Simulation summary

Compound  Space group  Case  lab value  Theory  Remark  Highest-frequency Γ mode without LO–TO splitting [cm⁻¹]
cubic ScPtCuIn  #216  -  -  PBEsol  without LO-TO splitting  227
tetragonal LaHg₃Al  #107  lattice fixed to that of LaZn₃Al  -  PBEsol  without LO-TO splitting  441
rhombohedral GaAlB₃N₅  #160  -  -  SevenNet-l3i5 (machine-learned potential)  without LO-TO splitting  1161
cubic ZrRuSe  #216  lattice fixed to that of ZrRuTe  -  PET-OMat-S (machine-learned potential)  without LO-TO splitting  174
tetragonal Sr₂CaGaN₃  #123  -  -  rev-vdW-DF2  without LO-TO splitting  781
In2B4N3P3  C222  -  -  PET-OMAD-S (machine-learned potential)  without LO-TO splitting  1015
trigonal Sr₂Zn₃  #164  -  -  PET-OMat-S (machine-learned potential)  without LO-TO splitting  188
NbAgCo3Ni  R3m  +1.5% biaxial strain in the (0001) plane  -  HSE06  doubtful: the cells may be in different spin or electronic states, so their differences needn't come from the stated change; without LO-TO splitting  368
titanite-type CaGe₂O₅  #15  -3% uniaxial deformation along [010], cell otherwise fixed  -  PBEsol  without LO-TO splitting  870
tetragonal Sc₂PSb  #123  -  -  MACE-MPA-0 (machine-learned potential)  without LO-TO splitting  276
tetragonal AgCu₂I₄  #111  -1.2% biaxial strain parallel to (001)  -  r2SCAN  without LO-TO splitting  157
rhombohedral Mg₂InN  #166  -  -  SevenNet-l3i5 (machine-learned potential)  without LO-TO splitting  408
tetragonal BNbO₄  #82  lattice fixed to that of BVO₄  -  PBEsol  without LO-TO splitting  1052
CaCu2SiSe4  I-42m  -  -  MACE-MPA-0 (machine-learned potential)  without LO-TO splitting  382
2H-cuprous aluminate  #194  -  CuAlO2 (delafossite, R-3m): highest zone-centre phonon 767 cm⁻¹ (powder, Raman spectroscopy)  HSEsol  without LO-TO splitting  887
trigonal In₆NP₄As  #156  -  -  PBEsol  without LO-TO splitting  486
triclinic Cs₃ZnF₆  #2  -  -  r2SCAN  without LO-TO splitting  432
tetragonal InGa₂Al₃P₆  #115  -  -  r2SCAN  without LO-TO splitting  468
rhombohedral Cd₅STe₄  #160  -1.6% strain applied along the [11̄00] axis  -  Stillinger-Weber (force field)  without LO-TO splitting  335
PdNiGe  P4/nmm  -  -  rev-vdW-DF2  without LO-TO splitting  283
BeCu2SiS4  I-42m  +2% biaxial strain in the (100) plane  -  r2SCAN  without LO-TO splitting  564
orthorhombic silicon carbide (SiC)  #65  under 9 GPa pressure  SiC (3-layer polytype, F-43m) at ambient pressure: highest zone-centre phonon 795 cm⁻¹ (Raman)  GFN1-xTB (tight binding)  without LO-TO splitting  1341
orthorhombic CaLaSi₂  #63  -  -  PBEsol  without LO-TO splitting  363
monoclinic TaNbPd₁₀  #12  -  -  PET-OMat-S (machine-learned potential)  without LO-TO splitting  214